First-principles data

Compound, Symmetry, Case, measured, Theory, Remark, Result
WSTe, -, "two-dimensional crystal, double layer, interlayer rotation 180°, S at the W top site", -, PBE+D3(BJ), -, lattice constant a 3.319 Å; mean distance to the nearest neighbour 2.523 Å; height between the outermost atoms 9.878 Å; spacing of the two layers' centres 6.469 Å
monoclinic HfZrTi2O8, P2, periodic 1/1 multilayer, -, GGA-PBEsol, doubtful, hole mass (harmonic mean over directions) 1.702 m_e
BiSbSe3, -, "sheet, two layers, parallel, Se over a deeper Se", -, PBE+D3(BJ), doubtful, ionization energy 5.3 eV
trigonal ordered GaSb0.25As0.75, P3m1, -, -, r²SCAN, -, lattice constant a 4.080 Å; lattice constant c 13.47 Å; density 5.350 g/cm³; mean distance to the nearest neighbour 2.480 Å; mean distance from Ga to its 4 nearest neighbours 2.509 Å
tetragonal GaBP2O8, P-4, periodic 2/2 multilayer, -, GGA-PBEsol, doubtful, hole mass (harmonic mean over directions) 7.569 m_e
orthorhombic rhodium germanide, -, -, -, RPBE, -, density of states within about 0.4 eV of the Fermi level 0.440 states/eV per atom
orthorhombic MgGeAsP, I212121, periodic 1/1 multilayer, -, MACE-MPA-0 (machine-learned potential), -, bulk modulus 64 GPa
cubic barium fluoride, Fm-3m, -, volume 19.86 Å³/atom (diffraction), GGA-PBEsol, -, volume 20 Å³/atom